Computed values

| crystal | symmetry | system | theory | remark | result | measured |
|---|---|---|---|---|---|---|
| intermetallic VGa | Cmmm | - | PBEsol | doubtful: it relaxed to a cell whose proportions differ from the given one's by over 8% | density of states within about 0.2 eV of the Fermi level 0.707 states/eV per atom; mean Fermi velocity 4.027 10⁵ m/s; shear modulus (Hill average) 67.77 GPa; Young's modulus (Hill average) 178.9 GPa; Poisson's ratio (Hill average) 0.320; longitudinal speed of sound in a polycrystal 5.871 km/s | - |
| TaNi6Ga | P-6m2 | - | r2SCAN+rVV10 | - | density of states within about 0.2 eV of the Fermi level 0.421 states/eV per atom | - |
| Co2FeSi | Fm-3m | -2.4% uniaxial strain along [001] | LDA | - | density of states within about 0.2 eV of the Fermi level 1.365 states/eV per atom; mean Fermi velocity 1.969 10⁵ m/s; spin polarisation near the Fermi level -68.22 %; largest spin moment on one atom 2.456 μB; energy relative to the unstrained cell 0.692 meV/atom; uniaxial stress, positive in tension -1.681 GPa | unstrained Co2FeSi (L2_1 full Heusler, Fm-3m): ordered moment 2.6 μB (for Fe, 300 K, XMCD at L2) |
| intermetallic TiTaMo$_{6}$ | Amm2 | - | PBEsol | - | density of states within about 0.2 eV of the Fermi level 0.523 states/eV per atom; shear modulus (Hill average) 96.76 GPa; Young's modulus (Hill average) 257.1 GPa; Poisson's ratio (Hill average) 0.329; longitudinal speed of sound in a polycrystal 5.938 km/s; transverse speed of sound in a polycrystal 2.999 km/s | - |
| intermetallic Ti$_{3}$FeAl$_{4}$ | P4/mmm | in the Mn$_{3}$FeAl$_{4}$ lattice | PBEsol | - | density of states within about 0.2 eV of the Fermi level 0.838 states/eV per atom | - |
| intermetallic Pt$_{2}$AgGa$_{2}$ | P$\bar{3}$m1 | in the Pt$_{2}$ZnGa$_{2}$ lattice | r²SCAN | - | density of states within about 0.2 eV of the Fermi level 0.303 states/eV per atom | - |
| Zr$_{2}$SSe$_{2}$Te | Pm | +0.8% [001] uniaxial strain | LDA | - | density of states within about 0.2 eV of the Fermi level 0.165 states/eV per atom; energy relative to the unstrained cell 0.507 meV/atom; uniaxial stress, positive in tension 0.799 GPa | - |
| intermetallic CaMg$_{2}$Hg$_{2}$ | I4/mmm | - | LDA | - | density of states within about 0.2 eV of the Fermi level 0.521 states/eV per atom | - |
| LaYCu$_{2}$Si$_{2}$ (lanthanum yttrium copper silicide) | P$\bar{3}$m1 | - | HSE06 | - | density of states within about 0.2 eV of the Fermi level 0.211 states/eV per atom | - |
| intermetallic LuPd$_{2}$Sn | Fm$\bar{3}$m | strained +2.25% in shear between [001] and [110] | PBEsol | - | density of states within about 0.2 eV of the Fermi level 0.432 states/eV per atom; mean Fermi velocity 5.699 10⁵ m/s; Drude plasma energy (mean over directions) 4.767 eV; resistivity times mean free path, ρλ (mean over directions) 13.66 10⁻¹⁶ Ω m²; energy relative to the unstrained cell 1.294 meV/atom; shear stress 1.020 GPa | - |
| Sr$_{2}$CuCoSi$_{2}$ (strontium copper cobalt silicide) | P$\bar{4}$m2 | - | r²SCAN | - | density of states within about 0.2 eV of the Fermi level 0.484 states/eV per atom; spin polarisation near the Fermi level 0.71 %; largest spin moment on one atom 1.276 μB | - |
| NbMo4 | R-3m | - | PBEsol | - | density of states within about 0.2 eV of the Fermi level 0.487 states/eV per atom; shear modulus (Hill average) 118.4 GPa; Young's modulus (Hill average) 308.7 GPa; elastic constant C11 411.9 GPa; elastic constant C12 174.8 GPa; elastic constant C13 196.6 GPa | - |